First-principles data

Calculations on defect chalcopyrite cadmium indium telluride (r2SCAN+rVV10 optimized structure) with HSE06 with spin-orbit coupling yield a calculated bandgap of 1.4 eV. Experiment gives it a band gap of 1.27 eV (optical absorption).

Calculations on BaPd(IO3)4 (P1) with SCAN yield a calculated bandgap of 2.5 eV. When it is measured, the band gap is 1.97 eV (UV-vis diffuse reflectance).

With vdW-DF-cx, we obtain for cesium hexaiodostannate(IV) double perovskite a calculated bandgap of 0.0 eV.

With hybrid DFT (HSE06), we obtain for orthorhombic antimony(III) selenide a calculated bandgap of 1.5 eV. In experiments on it, the band gap is 1.15 eV.

Calculations on CrSb2 (Pnnm) with HSE06, corrected for spin-orbit coupling yield a calculated bandgap of 0.0 eV. Experiment gives it a band gap of 0.1 eV (single crystal, activated resistivity).

With DFT (PBEsol), we obtain for CsCl-type caesium iodide a calculated bandgap of 3.8 eV. As measured, it has a band gap of 6.2 eV.

With SCAN, we obtain for monoclinic samarium(III) oxide (Sm2O3) (C2/m, monoclinic) (remark: 4f levels left out) a calculated bandgap of 4.3 eV. In experiments on Sm2O3 (B-form, C2/m), the optical gap is 5.04 eV (film, 298 K, UV absorption edge).

With hybrid DFT (HSE06), we obtain for 2H-molybdenum(IV) selenide (P6_3/mmc, hexagonal) a calculated bandgap of 2.0 eV. In experiments on it, the band gap is 1.1 eV (2H, bulk, indirect).

Calculations on α-caesium antimony chloride (P321, trigonal) with r²SCAN+D3 yield a calculated bandgap of 2.5 eV. When it is measured, the optical gap is 2.86 eV (single crystal, 295 K, UV-vis absorption edge).

Calculations on 3C-SiC (F-43m) with r²SCAN0 yield a calculated bandgap of 3.2 eV. In experiments on SiC (F-43m), the band gap is 2.2 eV (β (cubic, diamond-type)).

With DFT (PBE), we obtain for monoclinic disodium trititanate (Na2Ti3O7) (P2_1/m, monoclinic) a calculated bandgap of 3.1 eV. Measurements on it find an optical gap of 3.7 eV (pristine, undoped, UV-vis diffuse reflectance).

Calculations on tetragonal BaMn2P2 (I4/mmm, tetragonal) with revPBE yield a calculated bandgap of 0.1 eV.